Simulation summary

DFT (LDA) predicts that HfSn3TeS7 (Pm) (remark: doubtful: it includes the strain energy of another functional's geometry) has a heat of formation of -0.83 eV per atom.

DFT-r2SCAN gives Ti6NbAl5 (P2/m) a V/N of 16.3 A^3/atom.

DFT-r2SCAN predicts that Ga4B3As7 (R3m) (+2% (0001) biaxial strain, out-of-plane dimension fixed) has a total energy per atom referenced to zero strain of 9.568 meV per atom and an average in-plane stress (tensile positive) of 3.899 GPa.

DFT (LDA) predicts that Ge3Si6C (R3m) has a DOS near E_F (about ±0.2 eV) of 0.072 states/eV per atom.

DFT-PBEsol predicts that Pt3ZrO (Pm-3m) has a heat of formation of -0.12 eV per atom.

r2SCAN+rVV10 gives Y3Cu4As4 (Immm) a DOS near E_F (about ±0.4 eV) of 0.380 states/eV per atom.

HSE06+D3 predicts that C34H16 (P21/c) (-0.75% biaxial strain in the (001) plane) has a longest C–neighbour distance in the first coordination sphere of 1.457 Å.

EAM (force field) predicts that FePdNi (C2/m) (remark: doubtful: it relaxed to a cell whose proportions differ from the given one's by over 8%) has an arithmetic mean of the Voigt and Reuss shear moduli of 38.53 GPa, a VRH Young's modulus of 106.6 GPa, a Poisson's ratio (Voigt–Reuss–Hill average) of 0.384, a polycrystalline longitudinal sound velocity of 4.588 km s⁻¹, a S-wave velocity of the polycrystalline material of 1.993 km s⁻¹ and a Debye characteristic temperature from elastic data of 287.9 K.

DFT-r2SCAN gives Sr4Ga3Si (Pmm2) a heat of formation of -0.50 eV per atom.

DFT-r2SCAN gives AlNi2Cu5 (C2/m) (at 15 GPa) a longest Al–neighbour distance in the first coordination sphere of 2.503 Å and a (V − V_0)/V_0 of -7.082 %.

HSE06+D3 gives SeBr3 (Cm) a V/N of 34.2 A^3/atom.

SevenNet-l3i5 (machine-learned potential) gives Pb4ZnSeTe4 (I4/mmm) a C44 of 5.53 GPa, a Poisson's ratio (Voigt–Reuss–Hill average) of 0.255, a polycrystalline longitudinal sound velocity of 2.451 km s⁻¹, a S-wave velocity of the polycrystalline material of 1.406 km s⁻¹ and a Debye characteristic temperature from elastic data of 144.1 K.

DFT-r2SCAN gives NbRu2Li (Fm-3m) a DOS near E_F (about ±0.2 eV) of 0.800 states/eV per atom, an average band velocity magnitude at E_F of 3.942 10⁵ m/s, an arithmetic mean of the Voigt and Reuss shear moduli of 64.44 GPa, a VRH Young's modulus of 174.0 GPa, a C11 of 287.9 GPa and a C12 of 146.1 GPa.

DFT-PBEsol predicts that Ba2LaAcO4Cl2 (Amm2) has a lowest photon energy hν with α ≥ 10 μm⁻¹ of 4.614 eV, a reflectivity at 589 nm of 12.80 %, a n(589 nm) of 2.114, an Im(ñ) at 589 nm of 0.000, a n(193 nm) of 2.557 and an Im(ñ) at 193 nm of 0.938.

DFT-PBEsol predicts that Sr3Ga2As4 (C2/c) ((100)-plane biaxial strain: +0.8%) has an electron effective mass m* of 0.30 m₀.

When ZnSiAs2 (chalcopyrite, I-42d) is measured, the smallest direct gap is 2.13 eV (300 K, A transition, pseudodirect material). PBE0 predicts that ZnSiAs2 (Pna21) has a calculated smallest valence-to-conduction band gap at the same k-point of 2.579 eV.

DFT-PBEsol predicts that Ti5Al11 (P4mm) (+3.6% uniaxial strain along [110], other dimensions held) has a calculated E_gap of 0.00 eV.

DFT-r2SCAN gives CsMnFeCl6 (P-31m) (remark: doubtful: the run may have ended in a false, metastable or unconverged electronic or spin state) a heat of formation of -1.54 eV per atom.

r2SCAN+D3(BJ) predicts that C11H6ClO3P (P-1) (at 3 GPa) (remark: without LO-TO splitting) has a highest phonon wavenumber at q = 0 (without LO–TO splitting) of 3299 cm^-1.

When SnS2 (P-3m1) is measured, the band gap is 2.28 eV (single crystal, XPS and inverse photoemission). HSE06+D3 predicts that 2H-SnS2 (P-3m1) has a calculated E_gap of 2.48 eV.

optPBE-vdW predicts that BaInVF6 (P312) (remark: doubtful: the cells may be in different spin or electronic states, so their differences needn't come from the stated change) has a calculated E_gap of 0.40 eV.

MACE-MPA-0 (machine-learned potential) predicts that NbW3Mo (Fmm2) (+2% uniaxial strain parallel to [010]) has a total energy per atom referenced to zero strain of 6.266 meV per atom and a uniaxial stress σ (positive in tension) of 6.108 GPa.

r2SCANh gives ordered HgSe0.8Te0.2 (R3m) ((0001)-plane biaxial strain: +1.5%) a calculated E_gap of 0.00 eV.

DFT (LDA) predicts that GaPbBi2 (Fm-3m) (remark: doubtful) has a DOS near E_F (about ±0.2 eV) of 0.648 states/eV per atom and an average band velocity magnitude at E_F of 9.446 10⁵ m/s.